DFT results

indium monoselenide (InSe) (space group Pnnm, no. 58), (0 0 1) surface, 10.3-Å-thick slab by PBEsol+D3(BJ) => CBM depth below vacuum 4.82 eV [experimental value: InSe (layered, R3m): electron affinity = 4.45 eV (few layers)]
SnMgO2 (space group P21/m), (010) surface, 3.5 Å film by r²SCAN => CBM depth below vacuum 2.74 eV
MgZnTe2 (space group P3m1, no. 156), (11-20) surface, 13.4-Å-thick slab by PBE0@PBE => CBM depth below vacuum 3.06 eV
HfPtS4 (space group P2/m), sheet, 2 layers by HSE06@PBE (remark: doubtful: the cells may differ in a second way, such as a distortion that only some of them made, so their differences needn't come from the stated change) => CBM depth below vacuum 4.95 eV
TiAsCl, neutral vacant Cl site in a sheet, 36-atom supercell by HSEsol (remark: doubtful) => CBM depth below vacuum 3.90 eV
Na2CdSnS4 (space group I-42m, no. 121), (0 0 1) surface, 9.9-Å-thick slab by PBE+D3(BJ) => CBM depth below vacuum 5.67 eV
MgGeN2 (space group R3m), (11-20) surface, 4.8 Å film by r²SCAN+D3(BJ) => CBM depth below vacuum 4.32 eV
β-germanium nitride, (0001) surface, 6.2-Å-thick slab by PBE+D3(BJ) => CBM depth below vacuum 4.96 eV
wurtzite GaAs (space group P63mc), (11-20) surface, 8.0 Å film by WC => CBM depth below vacuum 3.70 eV [experimental value: GaAs (cubic, F-43m): electron affinity = 4.07 eV]
w-boron nitride, (10-10) surface, 13.2-Å-thick slab by HSE06@PBE => CBM depth below vacuum 1.99 eV [experimental value: BN (cubic, F-43m): electron affinity = -0.3 eV]
CsCNS (space group Pnma, no. 62), (1 0 0) surface, 11.9-Å-thick slab by revTPSS => CBM depth below vacuum 1.07 eV
GaTeCl (space group Pnnm, no. 58), two-dimensional crystal, 2L by r²SCAN+D3(BJ) => CBM depth below vacuum 4.19 eV
quartz-type germanium dioxide, (0001) surface, 7.7-Å-thick slab by GGA-PBE => CBM depth below vacuum 5.67 eV
zinc metagermanate ilmenite, (11-20) surface, 7.5-Å-thick slab by HSE06@PBE => CBM depth below vacuum 4.92 eV
GaAlNAs (space group R3m, no. 160), (11-20) surface, 7.2-Å-thick slab by GGA-PBEsol => CBM depth below vacuum 4.66 eV
MgCd2Te3 (space group P3m1), (11-20) surface, 9.3 Å film by HSE06@PBE => CBM depth below vacuum 3.59 eV
PbI2 (space group P42/mnm), (001) surface, 9.5 Å film by GGA-PBE => CBM depth below vacuum 3.85 eV
Cd2SeTe (space group R3m), (11-20) surface, 4.5 Å film by DFT-LDA => CBM depth below vacuum 3.67 eV
rutile tin dioxide, (0 0 1) surface, 4.8-Å-thick slab by PBE+D3 => CBM depth below vacuum 5.90 eV [experimental value: SnO2 (P42/mnm): electron affinity = 4.8 eV]
GeSiO4 (space group P-421m), (001) surface, 11.1 Å film by DFT-LDA => CBM depth below vacuum 5.55 eV
indium monosulfide (InS) (space group C2/m, no. 12), two-dimensional crystal, 3L by PBE+D3(BJ) => CBM depth below vacuum 4.01 eV
PbHgS2 (space group R3m, no. 160), (11-20) surface, 6.1-Å-thick slab by LAK => CBM depth below vacuum 3.78 eV
GaAlP2 (space group R3m, no. 160), (11-20) surface, 5.8-Å-thick slab by RPBE => CBM depth below vacuum 4.80 eV
BiAsSe2Te (space group R3m, no. 160), two-dimensional crystal, 3L by HSE06@PBE (remark: doubtful) => CBM depth below vacuum 4.82 eV